First-principles data

Q: What does DFT-r2SCAN give for Li2TaNbO6 (R-3) (at 8 GPa)?
A: The computed VBM–CBM gap is 3.37 eV.

Task: estimate the LAK result for C15 CaAl2 (Fd-3m) (at 0.5 GPa).
Answer: volume 21.0 Å3/atom
In the lab, CaAl2 (Fd-3m) at ambient pressure shows a volume of 21.49 Å³/atom (diffraction).

Task: estimate the MACE-MPA-0+D3(BJ) (machine-learned potential) result for In4PAsSb2 (P3m1) (-2.25% equibiaxial strain in (0001)).
Answer: volume 29.9 Å3/atom

Q: What does DFT (LDA) give for NaYAsBr (P4/mmm) (-2% biaxial strain in the (001) plane) (remark: doubtful)?
A: The density of states N(E) averaged over approximately E_F ± 0.2 eV is 0.036 states/eV per atom.

Q: What does PW91 give for CaY2SnS6 (P-6m2) (remark: doubtful: it includes the strain energy of another functional's geometry)?
A: The enthalpy of formation is -1.40 eV/atom.

Q: What does DFT-PBEsol give for Sr2HfTaO6 (P4/mmm)?
A: The mass density is 7.831 g/cc, the nearest-neighbor distance averaged over all atoms is 2.183 Å, the a is 5.740 Å, the unit-cell edge length c is 4.058 Å and the mean Ta-site bond distance (CN = 6) is 2.009 Å.

Q: What does HSEsol give for CsAuBr2Cl (Cm) (+3.38% shear, axes [100] and [010]) (remark: doubtful: the step to a band edge, which was taken from another method's bands, may not hold here)?
A: The computed lowest direct band-gap energy E_dir is 0.657 eV.

Task: estimate the DFT-PBEsol result for ScCu3In2O6 (C2/m).
Answer: a 5.684 Å, lattice parameter b 9.848 Å, unit-cell edge length c 6.039 Å, mass density 5.806 g/cc, nearest-neighbor distance averaged over all atoms 1.907 Å and conventional-cell β 108.2 °

Task: estimate the DFT-PBE result for Ti4CdSnC2 (P-6m2).
Answer: enthalpy of formation -0.71 eV/atom

Q: What does DFT-PBE give for Mn3Co3Ga2 (R-3m) (-1.2% biaxial strain in the (0001) plane) (remark: doubtful)?
A: The volume is 12.0 Å3/atom.

Task: estimate the PBE+rVV10L result for In2NSe (R-3m) (with the lattice vectors of In2NTe).
Answer: density of states N(E) averaged over approximately E_F ± 0.2 eV 0.286 states/eV per atom and mean magnitude of the group velocity on the Fermi surface 8.477 10⁵ m/s

Task: estimate the PBEsol+D3 result for ZnSnO2 (P4mm) (remark: doubtful: the cell is unstable against strain in DFT).
Answer: elastic tensor component C11 114.1 GPa, elastic tensor component C12 114.2 GPa, elastic tensor component C13 36.14 GPa, elastic tensor component C33 44.41 GPa and elastic tensor component C44 10.42 GPa

Q: What does DFT-PBEsol give for CsTiICl2 (P4/mmm) (-2.25% uniaxial strain along [100])?
A: The density of states N(E) averaged over approximately E_F ± 0.2 eV is 0.711 states/eV per atom, the degree of spin polarisation around E_F is 99.99 %, the maximum atom-resolved spin moment is 1.554 μB, the E_strained − E_unstrained is 1.127 meV per atom and the σ_uniaxial (tensile > 0) is -0.677 GPa.

Q: What does vdW-DF-cx give for Li3In2 (P-3m1)?
A: The volume is 20.7 Å3/atom.
As measured, Li3In2 (R-3m) has a volume of 19.18 Å³/atom (diffraction).

Task: estimate the PBE+D3(BJ) result for Ga2B4N5As (P3m1).
Answer: enthalpy of formation -0.47 eV/atom

Task: estimate the WC result for HfAuAl (F-43m) (remark: doubtful).
Answer: directionally averaged hole effective mass (harmonic mean) 0.258 mₑ

Q: What does DFT (LDA) give for Sr3FeN3 (P63/m)?
A: The magnetic moment per atom is 0.00 μB per atom.

Q: What does DFT-PBEsol give for W2O3S3 (Cmm2) (at 4 GPa)?
A: The volume is 19.4 Å3/atom.

Q: What does DFT-PBE give for FeCo2PtNi4 (P4mm)?
A: The volume is 11.7 Å3/atom.

Task: estimate the DFT-PBEsol result for Lu2CoAl8 (P4/mmm) (+1.5% shear, axes [100] and [001]).
Answer: nearest-neighbor distance averaged over all atoms 2.695 Å, shortest Co–neighbor distance in the first coordination shell 2.425 Å and maximum first-shell bond length around cobalt 2.449 Å

Task: estimate the DFT-PBE result for Dy2MnIr5B2 (P4/mbm).
Answer: enthalpy of formation -0.65 eV/atom

Task: estimate the MACE-MPA-0 (machine-learned potential) result for WSnO4 (P4/mmm) (remark: without LO-TO splitting).
Answer: highest Γ-point phonon frequency 621 cm⁻¹
As measured, WSnO4 (Pnna) has a highest zone-centre phonon of 778 cm⁻¹ (powder, micro-Raman spectroscopy).

Q: What does DFT-PBE give for Pd3Fe (I4/mmm)?
A: The mass density is 10.61 g/cc, the nearest-neighbor distance averaged over all atoms is 2.744 Å, the a is 3.900 Å, the unit-cell edge length c is 7.722 Å and the shortest Pd nearest-neighbor distance is 2.744 Å.

Task: estimate the DFT (LDA) result for rhodium diselenide (P-3m1).
Answer: computed VBM–CBM gap 0.00 eV
In the lab, RhSe2 (phase not stated) shows an optical gap of 0.6 eV (298 K).

Task: estimate the SCAN result for Bi3SbTe6 (R3m) (remark: doubtful: the gap is so narrow that the bands may be crossed or inverted).
Answer: computed VBM–CBM gap 0.11 eV

Q: What does DFT-PBEsol give for Ta3W2Ru5 (P2/m) (-2% equibiaxial strain in (001))?
A: The density of states N(E) averaged over approximately E_F ± 0.2 eV is 0.643 states/eV per atom.

Q: What does PBE+D3(BJ) give for Ga5Al3Se8 (P3m1) (+2% equibiaxial strain in (0001))?
A: The electron effective mass m* is 0.12 mₑ.

Task: estimate the PET-OMAD-S (machine-learned potential) result for HfZr3C2N2 (Cm) (-4.5% biaxial strain in the (001) plane).
Answer: E_strained − E_unstrained 84.95 meV per atom and mean in-plane stress (negative in compression) -27.08 GPa

Q: What does vdW-DF-C09 give for TaOS (Cmmm)?
A: The lowest Γ-point phonon frequency excluding acoustic modes (imaginary reported as negative) is 93.11 cm⁻¹.

Task: estimate the SevenNet-l3i5 (machine-learned potential) result for InGaN2 (P3m1) (-2% axial strain in the [11-20] direction).
Answer: E_strained − E_unstrained 3.060 meV per atom and σ_uniaxial (tensile > 0) -3.572 GPa

Q: What does DFT-PBEsol give for MgCd2Se3 (P21) (-0.5% uniaxial strain along [010]) (remark: doubtful: it relaxed to a cell whose proportions differ from the given one's by over 8%)?
A: The directionally averaged hole effective mass (harmonic mean) is 0.325 mₑ, the E_strained − E_unstrained is 0.085 meV per atom and the σ_uniaxial (tensile > 0) is -0.200 GPa.

Q: What does DFT-PBEsol give for a sheet of arsenic triselenide (uniaxial ε = +1.2% along the shortest lattice translation)?
A: The computed VBM–CBM gap is 0.63 eV.